Computed values

Formula, Symmetry, System, Method, Remark, Work function Φ [eV], experiment
CuLa3, "Imm2, no. 44", "(100) face, 5.4 Å film", r²SCAN, -, 3.0, -
Ru2BaO6, "Pbam, no. 55", "(010) face, 10.1 Å film", r²SCAN, -, 5.5, -
TiCoAl, P63/mmc, "(10-10) surface, 10.8 Å film", PBEsol, -, 3.5, -
CaAs2, "P21/m, no. 11", "(010) face, 9.4 Å film", BLYP+D3(BJ), -, 3.6, -
MnP-type iridium monosilicide, -, "(010) face, 9.7 Å film", HSE06, -, 4.9, IrSi (Pnma): work function = 5.08 eV (photoemission in UHV)
In2IrBa, "Cmcm, no. 63", "(001) face, 16.1 Å film", WC, -, 3.6, -
CoMnGe, "P-62m, no. 189", "(10-10) face, 21.0 Å film", PBEsol, -, 4.4, -
ordered In0.8Ga0.2Te, "Immm, no. 71", "(100) face, 8.6 Å film", PBEsol, doubtful: this method may have relaxed the cell to another structure than the given one, 4.6, -